Computed values

crystal	space group	case	functional	remark	result	expt.
LiRbSO	P3m1	-	PBE+D3	-	volume 23 Å³/atom	-
In2GaP3	I-4m2	-2% biaxial strain in the (110) plane	PBEsol	-	calculated smallest direct gap 0.776 eV	-
GaIn2ScO6	R3	-	MACE-MPA-0 (machine-learned potential)	-	lowest optical phonon at the zone centre (negative if imaginary) 129.3 cm⁻¹	-
Sn4SiGeP8	Pm	-	PET-OMAD-S (machine-learned potential)	without LO-TO splitting	highest zone-center phonon frequency 528 cm-1	-
BaSrHf2O6	P4/mmm	+3% shear strain between [110] and [001]	GLLB-SC	doubtful	hole mass (harmonic mean over directions) 1.459 m_e	-
CaCoSi2O6	C2/c	+2% uniaxial strain along [010], other dimensions held	PBEsol+U	-	largest spin moment on one atom 2.663 μB	unstrained CaCoSi2O6 (C2/c): ordered moment = 3.3 μB (for Co, neutron powder diffraction)
AlRu	P4/mmm	in the RuNi lattice	revPBE	-	density of states within about 0.2 eV of the Fermi level 1.010 states/eV per atom; mean Fermi velocity 5.015 10⁵ m/s	-
SnSSe	P-6m2	-	PBE+D3(BJ)	-	density 5.563 g/cm³; mean distance to the nearest neighbour 2.725 Å; lattice constant a 3.721 Å; lattice constant c 11.44 Å; mean distance from the Sn site to its 6 nearest neighbours 2.725 Å	-
AlIn2N3	Cmc2_1	under biaxial strain of -0.8% in the (100) plane	HSE06	-	calculated smallest direct gap 1.972 eV	-
Fe4Cu5PrGe4	I4/mcm	-	PBE	-	volume 14 Å³/atom	-
fluorite-type NiSi2	-	-	PBEsol	-	density of states within about 0.2 eV of the Fermi level 0.305 states/eV per atom; mean Fermi velocity 6.802 10⁵ m/s	-
ordered Hf0.5Ti0.5Si	P2_1/m	under biaxial strain of +0.8% in the (001) plane	PBEsol	-	longest distance from Ti to its first shell of neighbours 2.825 Å; strain normal to the (001) plane -0.672 %	-
ordered In0.5Ga0.5Se	R3m	-	r2SCAN+D3(BJ)	-	mean electron effective mass 0.13 m_e	-
MnBr2	-	sheet, +1.5% biaxial strain in its plane	PBE	-	net magnetic moment 1.7 μB/atom	-
ReSeTe	Pm	-	PBE+D3(BJ)	-	density of states within about 0.4 eV of the Fermi level 0.445 states/eV per atom	-
rocksalt InN	Fm-3m	in the HfN lattice	PBE	-	bulk modulus 265 GPa	unstrained InN (rocksalt, Fm-3m): bulk modulus = 170 GPa